First-principles data

| crystal | symmetry | case | measured | method | remark | result |
|---|---|---|---|---|---|---|
| HfS4Sn | P-3m1, no. 164 | biaxially strained by +1.5% in the (0001) plane | - | r2SCAN+D3(BJ) | - | computed band gap 1.4 eV |
| AgAlS2 | P3m1 | - | - | r2SCAN+D3(BJ) | - | formation energy per atom -0.9 eV per atom |
| w-boron nitride | - | - | BN (hexagonal layered, P63/mmc): smallest direct gap 6.36 eV (film, 300 K, photocurrent excitation spectroscopy) | TASK | - | computed minimum vertical band gap 9.763 eV |
| Cs3RbTe2 | P-4m2, no. 115 | - | - | HSE06 | - | computed band gap 2.5 eV |
| InGaN2 | R-3m | at 1.5 GPa | In0.5Ga0.5N (alloy, wurtzite, P63mc): band gap 1.75 eV (film, 295 K, optical absorption) | HSE06 | - | computed minimum vertical band gap 1.884 eV |
| Ru4ZrGe3 | Im-3m | - | - | HSEsol | - | computed band gap 0.0 eV |
| CoRuSc2 | Fm-3m, no. 225 | - | - | vdW-DF-C09 | - | formation energy per atom -0.5 eV per atom |
| PtS6SnZr | P3m1, no. 156 | - | - | r2SCAN-L | - | electron band mass 0.63 m0 |
| Ba9Se2Te | C2/m, no. 12 | - | - | PET-OMAD-S (machine-learned potential) | - | shear modulus (VRH average) 5.80 GPa; E_Hill 14.80 GPa; highest Gamma-point phonon wavenumber of the calculated cell 125.4 cm-1; E_mix (ref. Ba3Se and Ba3Te, both R-3m) 2.565 meV atom⁻¹; Poisson's ratio from the Hill-averaged bulk and shear moduli 0.277; polycrystalline longitudinal elastic wave velocity vl 2.153 km s⁻¹ |
| SrRh2B2N | I4/mmm | - | - | LAK | - | computed band gap 0.0 eV |
| AsGa2S3Sc | Cm, no. 8 | - | - | HSE06 | - | computed band gap 1.8 eV |
| AgSn3Sr | I4mm, no. 107 | - | - | vdW-DF | without LO-TO splitting | ω_max(Γ) 159 cm-1 |
| IrLiSe2 | R-3m, no. 166 | constrained to the LiIrS2 lattice | - | PBEsol | - | lowest zone-center optical phonon frequency (negative if imaginary) 170.5 cm-1 |
| AgCaMgSi2 | I-4m2, no. 119 | constrained to the CaAgZnSi2 lattice | - | PBEsol | - | DOS within ~0.2 eV of EF 0.194 states/eV per atom |
| Mg5STe4 | I-4 | - | - | r²SCAN | - | density 3.534 g/cm^3; mean nearest-neighbor separation 2.635 Å; a-axis lattice constant 9.954 Å; unit-cell edge length c 6.298 Å; average distance from the Mg site to its 4 nearest neighbors 2.732 Å |
| Al3AsP2 | P-4m2, no. 115 | external pressure of 4 GPa | - | r²SCAN | - | a-axis lattice constant 3.864 Å; unit-cell edge length c 16.36 Å; density 2.961 g/cm^3; mean nearest-neighbor separation 2.360 Å; distance from aluminum to the closest atom in its first coordination shell 2.346 Å; maximum first-shell Al–neighbour separation r_max 2.403 Å |
| AgCu2Sn2 | P-3m1, no. 164 | - | - | PBEsol | - | electron-phonon resistivity at 300 K 12 μΩ-cm |
| dolomite (C2CaMgO6) | - | +1.5% strain applied along the [0001] axis | - | PBEsol | - | computed minimum vertical band gap 5.407 eV |
| BrCsF2 | P6_3/mmc, no. 194 | - | - | r²SCAN | - | mean clamped-ion dielectric constant 2.124; isotropically averaged refractive index n(λ → ∞) 1.457; linear birefringence (e-ray index minus o-ray index) 0.178 |
| CuGeZr | P4/nmm, no. 129 | - | - | PBEsol | - | bulk resistivity × MFP, basal plane 14.14 10⁻¹⁶ Ω m²; ρλ along the c-axis 14.85 10⁻¹⁶ Ω m²; Poisson's ratio from the Hill-averaged bulk and shear moduli 0.262; polycrystalline longitudinal elastic wave velocity vl 5.743 km s⁻¹; shear sound speed (polycrystalline) 3.260 km s⁻¹; θD^el 429.0 K |
| Ag2BaS4Sn | I222, no. 23 | - | - | r²SCAN | - | lowest zone-center optical phonon frequency (negative if imaginary) 46.29 cm-1 |
| BaSn2Te3 | C2/c, no. 15 | - | - | PBEsol | - | directionally averaged hole effective mass (harmonic mean) 0.597 m0 |
| β-indium monoselenide | - | +1% strain applied along the [1-100] axis | - | rVV10 | - | lowest zone-center optical phonon frequency (negative if imaginary) 16.08 cm-1 |
| As3In6P2Sb | P-4m2, no. 115 | - | - | r²SCAN | - | cell volume per atom 29 Å³ per atom |